DFT results

When HfMoN2 [P-3m1] is calculated with SevenNet-l3i5 (machine-learned potential) (remark: without LO-TO splitting), the top zone-centre optical mode is 553 1/cm.

We ran DFT (PBE) on MnAlO3 [P-1] (-1.2% biaxial strain in the (001) plane) and found that its distance from Mn to its farthest first-shell neighbor is 2.168 Å and its perpendicular strain ε_⊥ along the (001) normal is 0.857 %.

We ran DFT (PBE) on chalcopyrite ZnGeAs2 [I-42d] and found that its E_f is -0.17 eV/atom. As measured, it has a formation enthalpy of -73.2 kJ/mol.

When rhombohedral Li₂TaSbO₆ [R3] (+3% [0001]/[11-20] shear strain) is calculated with HSE06@PBE, the calculated smallest valence-to-conduction band gap at the same k-point is 5.264 eV.

We ran DFT (PBE) on monoclinic Ta₃WC₂N₂ [Cm] (biaxial ε_∥ = +1.2%, (100) plane) and found that its a is 12.59 Å, its b lattice parameter is 3.006 Å, its c-axis lattice parameter is 5.210 Å, its D_calc is 14.39 g cm⁻³, its mean nearest-neighbor separation is 2.231 Å and its minimum first-shell coordination distance d_min of C is 2.211 Å.

When hexagonal ZrN (zirconium(III) nitride) [P6₃/mmc] is calculated with PBE+rVV10L, the mean atomic volume is 12.0 Å³ per atom. In the lab, ZrN (Fm-3m) shows a volume of 11.99 Å³/atom (diffraction).

When cubic Ca₃AsSb [Pm-3m] (+2.4% strain along the [110] axis, no transverse cell relaxation) is calculated with GW (G0W0@PBE), the calculated smallest valence-to-conduction band gap at the same k-point is 0.845 eV.

We ran DFT (LDA) on monoclinic MgZn₂O₃ [Cm] (biaxial ε_∥ = -0.75%, (001) plane) and found that its energy difference ΔE with respect to the unstrained lattice is 0.911 meV per atom and its average in-plane normal stress (+ tensile, − compressive) is -1.352 GPa.